Simulation summary

colquiriite-type LiCaCrF6, AFM, alternating (0001) planes by DFT-PBEsol => net magnetization 0.0 μB/atom
MgCdCo4O6 (Cm) by DFT-PBEsol (remark: not the ground state) => ΔEf -1.0 eV/atom
K4PtNiH4 (P4/mmm), -1% uniaxial strain along [110] by DFT-PBEsol => energy difference ΔE with respect to the unstrained lattice 0.309 meV/atom, axial stress under uniaxial loading (tensile positive) -0.429 GPa
Hf2ZrSe6 (P-31m), at 6 GPa by PET-MAD-S 1.6+D3(BJ) (machine-learned potential) => average volume per atom 22 A^3/atom
SnSe2 (Fd-3m) by DFT-PBEsol => average volume per atom 26 A^3/atom; vs lab value: SnSe2 (P-3m1): volume 25.74 Å³/atom (diffraction)
trigonal magnesium tin nitride (MgSnN2) (P3m1, no. 156) by revPBE => ΔEf -0.1 eV/atom
orthorhombic ordered W0.5Mo0.5N (Pmm2, no. 25) by SevenNet-0 (machine-learned potential) => bulk modulus 335 GPa
monoclinic indium gallium aluminum arsenide (InGaAlAs3) (Cm, no. 8) by DFT-PBEsol => vL (polycrystal) 4.777 km/s, transverse elastic wave velocity in the polycrystal 2.683 km/s, elastic-constant Debye temperature TD 306.1 K
SnGe2SeTe2 (Imm2), +3.6% biaxial strain in the (001) plane, other dimensions held by DFT-PBE (remark: doubtful) => energy difference ΔE with respect to the unstrained lattice 21.09 meV/atom
rhombohedral bismuth iron oxide (BiFeO3) (R3m, no. 160) by vdW-DF-C09 => density of electronic states g(E) within roughly 0.2 eV on either side of the Fermi level 0.549 states/eV per atom, spin polarization around the Fermi energy -58.97 %, largest local spin magnetic moment μ_spin 2.835 μB; vs lab value: BiFeO3 (perovskite, R3c): ordered moment 3.7 μB (for Fe, neutron diffraction)
hexagonal niobium molybdenum nitride (NbMoN2) (P-6m2, no. 187) by DFT-PBEsol => ΔEf -0.9 eV/atom
rhombohedral barium bismuth tantalum oxide (Ba2BiTaO6) (R-3, no. 148) by DFT-PBEsol => ΔEf -2.6 eV/atom
cubic copper chloride (CuCl) (Fm-3m, no. 225) by PBE+D3(BJ) => average volume per atom 16 A^3/atom; vs lab value: CuCl (P63mc): volume 21.25 Å³/atom (diffraction)
tetragonal sodium copper oxide (NaCuO) (P4/mmm, no. 123) by DFT-PBEsol (remark: doubtful) => mh* (harmonic average over directions) 1.844 m0
Ge3Si3P4As2, sheet, +4% biaxial strain in its plane by DFT-PBEsol => average nearest-neighbor distance 2.350 angstrom, distance between the outermost atomic planes 4.821 angstrom, shortest Si–X distance (X in the first shell) 2.283 angstrom, longest Si–neighbour distance in the first coordination sphere 2.491 angstrom
monoclinic hafnium tantalum niobium nitride (HfTaNbN3) (Cm, no. 8), [001]–[010] shear strain: +3.38% by MACE-MPA-0 (machine-learned potential) => energy difference ΔE with respect to the unstrained lattice 6.607 meV/atom, shearing stress (τ) 5.653 GPa
monoclinic iridium palladium nickel silicide (IrPdNi2Si4) (Pm, no. 6) by BLYP => average volume per atom 14 A^3/atom
rhombohedral ordered Sn0.5Ge0.5Te (R-3m, no. 166) by PET-OMat-S (machine-learned potential) => average volume per atom 30 A^3/atom
tetragonal intermetallic GdLiAl3 (I4mm, no. 107) by PW91 => calculated electronic band gap 0.0 eV
β-InSe (P63/mmc), -1.5% biaxial strain in the (0001) plane by r²SCAN+D3(BJ)-ATM (remark: without LO-TO splitting) => highest phonon wavenumber at q = 0 (without LO–TO splitting) 234 1/cm; vs lab value: unstrained InSe (P63/mmc): highest zone-centre phonon 227 cm⁻¹ (micro-Raman at room temperature)
orthorhombic TaSiCSn (Pmm2, no. 25) by DFT-PBEsol => average volume per atom 17 A^3/atom
rock-salt EuTe (Fm-3m) by DFT-PBE (remark: doubtful) => density of electronic states g(E) within roughly 0.2 eV on either side of the Fermi level 0.611 states/eV per atom, spin polarization around the Fermi energy 86.64 %
Sc7InN8 (P2/m) by DFT-PBEsol (remark: doubtful) => conduction-band effective mass 0.26 m0
Ga2TeSe, sheet by DFT-PBEsol => lowest zone-centre optic mode frequency (negative when imaginary) 47.92 1/cm